First-principles data

| Crystal | Symmetry | System | Method | Remark | Highest Γ-point phonon frequency [1/cm] | experiment |
|---|---|---|---|---|---|---|
| MnFeNi4Pd2 | P-4m2 | - | PET-OMat-S (machine-learned potential) | without LO-TO splitting | 255 | - |
| zinc-blende HfC | - | uniaxial [111] strain of +1.2% | rev-vdW-DF2 | without LO-TO splitting | 559 | - |
| WS$_{2}$ | P6$_{3}$/mmc | - | PET-OMAD-S+D3(BJ) (machine-learned potential) | without LO-TO splitting | 439 | highest zone-centre phonon 438 cm⁻¹ (at 300 K, by infrared reflectance, on a pressed pellet) |
| HfZr$_{3}$O$_{8}$ | P$\bar{4}$2m | under biaxial strain of +2% in the (001) plane, other dimensions fixed | DFT-PBEsol | without LO-TO splitting | 676 | - |
| SnGe$_{3}$Se$_{2}$Te$_{2}$ | C2/m | - | MACE-MPA-0 (machine-learned potential) | without LO-TO splitting | 155 | - |
| LiFeMn2O6 | R3 | - | SevenNet-l3i5 (machine-learned potential) | without LO-TO splitting | 620 | - |
| InGa2BAs4 | P3m1 | - | PET-OMat-S (machine-learned potential) | without LO-TO splitting | 576 | - |
| Sc$_{2}$Ti$_{2}$O$_{7}$ | Fd$\bar{3}$m | - | MACE-MPA-0 (machine-learned potential) | without LO-TO splitting | 795 | - |